LaPd<sub>5</sub> (Cmmm) by MACE-MPA-0 (machine-learned potential) → volume 19.1 A^3/atom; vs expt.: LaPd5 (P6/mmm): volume = 17.97 Å³/atom (diffraction)
Sn<sub>4</sub>Hg<sub>2</sub>Se<sub>3</sub>Te<sub>3</sub> (Pm) by PBE0-1/3 → photon energy at which the absorption coefficient reaches 10 μm⁻¹ 2.169 eV, R at 589 nm 46.25 %, refractive index at a wavelength of 589 nm 5.237, optical extinction coefficient at a wavelength of 589 nm 0.272, refractive index at a wavelength of 193 nm 1.181, optical extinction coefficient at a wavelength of 193 nm 2.012
HfTiNi<sub>2</sub>Ge<sub>4</sub> (P4mm), neutral antisite Ni on the Hf sublattice (Ni<sub>Hf</sub>), 32-atom cell by r2SCAN meta-GGA → mean outward NN displacement Δr around the defect -0.027 Å, maximum host-atom displacement 0.089 Å
Hf<sub>4</sub>NiSi (P4/mcc), neutral antisite Si on the Ni sublattice (Si<sub>Ni</sub>), 24-atom cell, from the pure elements by MACE-MPA-0 (machine-learned potential) → defect formation energy -1.29 eV
lanthanum dibromide (LaBr<sub>2</sub>), Cl-on-Br substitution (Cl<sub>Br</sub>) in a sheet, 1 in 24 by r2SCAN meta-GGA (remark: doubtful: the cells may differ in a second way, such as a distortion that only some of them made, so their differences needn't come from the stated change) → substitution energy -0.47 eV
Ta4FeRh (P4/mcc), (101) surface, 3.9 Å film by DFT (PBEsol) → N(E) within ~0.2 eV of E<sub>F</sub> 1.113 states/eV per atom
RhPt<sub>8</sub>Al<sub>2</sub>(001) surface (C2/m), 5.9 Å film by DFT (PBEsol) → workfunction 4.87 eV
BaMgPt<sub>2</sub>Al(100) surface (I-4m2), 4.3 Å film by rVV10 (remark: doubtful: it includes the strain energy of another functional's geometry) → surface energy σ 0.97 J/m²
BaIn<sub>2</sub>Te<sub>4</sub>(100) surface (P4/nbm), 12.7 Å film by HSE06 hybrid DFT → surface energy σ 0.17 J/m²
BaSr<sub>8</sub>Ca<sub>4</sub>, (100)-cut slab, about 7 Å thick (on the ordered crystal's own axes) by EV93 → calculated energy band gap 0.00 eV
CsO3Cl (R3m), (11-20) surface, 6.3 Å film by AM05 → EA 0.94 eV
SnGe<sub>3</sub>(11-20) surface (R-3), 10.3 Å film by r2SCAN+SOC (remark: doubtful: it includes the strain energy of another functional's geometry) → surface energy σ 0.70 J/m²